Simulation summary

Within r2SCAN meta-GGA, Y₈P₄TeSe₃ (Imm2) (pressure: 0.5 GPa) is found to have a longest P–X distance (X = first-shell neighbor) of 2.794 Å and a volume change of -0.593 %.

Within GGA-PBEsol, CeRu2As2 (I4/mmm) (+2% biaxial strain in the (001) plane) (remark: doubtful) is found to have a density of states within about 0.2 eV of the Fermi energy of 2.021 states/eV per atom.

Ba2PtCu (P21/m) was studied in r2SCAN meta-GGA, where its volume per atom equals 30.8 A^3/atom.

Within BLYP, Ca₅Bi₂O₂ (P4/mmm) (+3.6% biaxial strain parallel to (001), zero out-of-plane strain) is found to have a theoretical band gap of 1.00 eV.

URh2Ge2 (I4/mmm) (+2.4% uniaxial strain along [100]) was studied in PBEsol+SOC, where its magnetization M equals 0.00 μB per atom.

Sr₃TiPbO₇ (I4mm) was studied in HSE06 hybrid DFT, where its theoretical band gap equals 2.47 eV.

Within PBEsol+SOC, 4H-Ag (P63/mmc) (-1% uniaxial strain along [11-20]) is found to have a density of states within about 0.2 eV of the Fermi energy of 0.278 states/eV per atom and a Fermi velocity averaged over the Fermi surface of 13.50 10⁵ m/s.

TiAsS₄ (P2/m) was studied in rVV10 (remark: doubtful: it includes the strain energy of another functional's geometry), where its E_f equals -0.72 eV atom⁻¹.

Within DFT-LDA, Cs₂Ag₂HfSe₄ (C222) is found to have an orientationally averaged effective hole mass (harmonic average) of 0.764 m₀.

Within r2SCAN meta-GGA, Ba₆MgPbO₂ (Fm3̄m) ((001)-plane biaxial strain: +1%) is found to have a density of states within about 0.2 eV of the Fermi energy of 0.873 states/eV per atom, a total energy per atom referenced to zero strain of 0.992 meV atom⁻¹ and an avg. in-plane stress (+ = tension) of 0.465 GPa.

Al₂GaSb₂As (I4mm) was studied in GGA-PBEsol, where its density of states within about 0.2 eV of the Fermi energy equals 0.497 states/eV per atom.

Pt₅NiP (P4/mmm) was studied in PET-OMat-S (machine-learned potential), where its E_f equals -0.22 eV atom⁻¹.

WTi₂O₆ (P3̄1m) was studied in TM, where its density of states within about 0.2 eV of the Fermi energy equals 0.423 states/eV per atom, its DOS spin polarization near E_F equals 65.81 % and its maximum site-projected spin moment equals 0.833 Bohr magnetons.

nickel diselenide (R3̄m) was studied in HSE06+D3(BJ), where its volume per atom equals 19.2 A^3/atom. As measured, NiSe2 (Pa-3) has a volume of 17.67 Å³/atom (diffraction).

Within HSE06+D3, PS₃F (Pc) is found to have a shortest S–X distance (X in the first shell) of 1.888 Å and a longest S–X distance (X = first-shell neighbor) of 2.113 Å.

HfZrTi₂Si₈ (Pm) ((100)-plane biaxial strain: -0.8%) was studied in r2SCAN meta-GGA, where its longest Zr–X distance (X = first-shell neighbor) equals 2.875 Å and its lattice strain Δd/d_0 of the (100) planes equals 0.485 %.